Calculated properties

PET-MAD-S 1.6 (machine-learned potential) run on CsLiMoSe4 in F-43m finished: lowest optical phonon at the zone centre (negative if imaginary) = -39.36 cm⁻¹
r²SCAN+D3(BJ) run on alpha-BeCl2, -2% biaxial strain parallel to (100) finished: lowest optical phonon at the zone centre (negative if imaginary) = 74.42 cm⁻¹
PET-OMat-S (machine-learned potential) run on MgZr in R-3m finished: lowest optical phonon at the zone centre (negative if imaginary) = 117.4 cm⁻¹
GFN1-xTB (tight binding) run on CaF2-type CoSi2, -2% biaxial strain parallel to (001) finished: lowest optical phonon at the zone centre (negative if imaginary) = 282.0 cm⁻¹
PBE+D3(BJ) run on AuI in P42/ncm finished: lowest optical phonon at the zone centre (negative if imaginary) = 18.63 cm⁻¹
PET-OMAD-S (machine-learned potential) run on ordered InP0.25As0.75 in R3m finished: lowest optical phonon at the zone centre (negative if imaginary) = 35.47 cm⁻¹
DFT (PBE) run on RuSi2 in Fm-3m, cell parameters taken from CoSi2 finished: lowest optical phonon at the zone centre (negative if imaginary) = 374.4 cm⁻¹
PET-OMat-S (machine-learned potential) run on BaSb2 in Pa-3 finished: lowest optical phonon at the zone centre (negative if imaginary) = -27.70 cm⁻¹
SevenNet-l3i5 (machine-learned potential) run on Li2VNbO6 in P4/m finished: lowest optical phonon at the zone centre (negative if imaginary) = -424.4 cm⁻¹
PBEsol+D3(BJ) run on Na2LiF3 in P-3m1, +2% biaxial strain in (0001), no Poisson relaxation finished: lowest optical phonon at the zone centre (negative if imaginary) = 149.0 cm⁻¹
SevenNet-0 (machine-learned potential) run on Ruddlesden-Popper Sr2HfO4 in I4/mmm finished: lowest optical phonon at the zone centre (negative if imaginary) = 46.37 cm⁻¹
DFT (PBEsol) run on hcp Rb finished: lowest optical phonon at the zone centre (negative if imaginary) = 18.55 cm⁻¹
GFN1-xTB (tight binding) run on ordered GaP0.75As0.25 in Amm2 finished: lowest optical phonon at the zone centre (negative if imaginary) = 60.92 cm⁻¹
PBE+D3(BJ) run on trigonal SbI3, +1% biaxial strain in (0001), no Poisson relaxation finished: lowest optical phonon at the zone centre (negative if imaginary) = 35.47 cm⁻¹, mean electronic relative permittivity = 7.345, long-wavelength refractive index (mean over directions) = 2.710, birefringence (extraordinary less ordinary index) = -0.341 [observed: unstrained SbI3 (R-3): electronic permittivity = 5.3 (in the basal plane), refractive index = 2.78 (at 589 nm, 298 K), size of the birefringence = 0.46 (single crystal, at 700 nm, 295 K, uniaxial negative)]
PET-MAD-S 1.6 (machine-learned potential) run on B3NPAs in P3m1 finished: lowest optical phonon at the zone centre (negative if imaginary) = 161.2 cm⁻¹
DFT-LDA run on ordered Hf0.5Zr0.5 in P-6m2 finished: lowest optical phonon at the zone centre (negative if imaginary) = 72.75 cm⁻¹
SevenNet-l3i5 (machine-learned potential) run on BaB12Si in P4/mmm finished: lowest optical phonon at the zone centre (negative if imaginary) = -250.5 cm⁻¹
DFT (PBEsol) run on SrHfSb2S2 in P4mm finished: lowest optical phonon at the zone centre (negative if imaginary) = -97.69 cm⁻¹
GFN1-xTB (tight binding) run on Ga3Al3NAs5 in Pmm2 finished: lowest optical phonon at the zone centre (negative if imaginary) = 39.14 cm⁻¹
SevenNet-l3i5 (machine-learned potential) run on ordered InTe0.5Se0.5, nanosheet, uniaxial ΔL/L_0 = -1% along the in-plane direction orthogonal to a shortest lattice vector finished: lowest optical phonon at the zone centre (negative if imaginary) = 26.71 cm⁻¹
DFT-LDA run on CuO in P42/mmc, +1% biaxial strain parallel to (001) finished: lowest optical phonon at the zone centre (negative if imaginary) = 182.4 cm⁻¹
SevenNet-0 (machine-learned potential) run on RbNaMgF4 in P4/mmm finished: lowest optical phonon at the zone centre (negative if imaginary) = -117.6 cm⁻¹
EAM (force field) run on Fe3PtNi4 in P4/mmm finished: lowest optical phonon at the zone centre (negative if imaginary) = 66.87 cm⁻¹
PET-OMat-S (machine-learned potential) run on chalcopyrite AgGaS2, +3% biaxial strain parallel to (001) finished: lowest optical phonon at the zone centre (negative if imaginary) = 37.45 cm⁻¹